First-principles data

Q: What does PBE give for Pt2Al3 in P-3m1?
A: The softest optical mode frequency at q = 0 (negative if unstable) is 103.9 cm⁻¹.

Q: What does WC give for Rb2KFeF6 in Fm-3m (on the lattice of Rb2KScF6)?
A: The maximum spin magnetic moment on a single atom is 4.135 μ_B.

Task: estimate the revTPSS result for Mn2Co3Pt3 in P-4m2.
Answer: electronic density of states near the Fermi level (within about 0.2 eV) 1.210 states/eV per atom, DOS spin polarization near EF -21.66 % and maximum spin magnetic moment on a single atom 3.562 μ_B

Task: estimate the PBEsol result for B3N2P in Cm (remark: doubtful).
Answer: orientationally averaged effective hole mass (harmonic average) 0.555 m_0

Task: estimate the MACE-MPA-0+D3(BJ) (machine-learned potential) result for ordered Cd0.5Hg0.5S in Ima2.
Answer: V/N 25.7 Å³ per atom

Task: estimate the PET-MAD-S 1.6 (machine-learned potential) result for In2NP in P-4m2.
Answer: V/N 20.2 Å³ per atom

Q: What does PBEsol give for tetragonal perovskite BaTiO3 (-2% biaxial strain in the (110) plane)?
A: The E_strained − E_unstrained is 10.25 meV/atom and the avg. in-plane stress (+ = tension) is -6.351 GPa.

Q: What does PBE give for VNi2 in I4/mmm (on the lattice of TaNi2)?
A: The softest optical mode frequency at q = 0 (negative if unstable) is 143.3 cm⁻¹.

In experiments on In0.5Al0.5P (zincblende random alloy, F-43m), the smallest direct gap is 2.6 eV (film, low-temperature optical absorption).
Q: What does B3LYP give for CuPt-ordered In0.5Al0.5P?
A: The calculated electronic band gap is 2.65 eV.

Q: What does LDA give for Zn2SSe in P3m1 (+2.4% biaxial strain in the (0001) plane, other dimensions held)?
A: The calculated electronic band gap is 1.25 eV.

Q: What does r2SCAN give for La2VFeO6 in P21/c?
A: The maximum spin magnetic moment on a single atom is 4.020 μ_B.

Q: What does PBEsol give for PtNi3Pb2Si2 in Pm?
A: The electronic density of states near the Fermi level (within about 0.2 eV) is 0.374 states/eV per atom.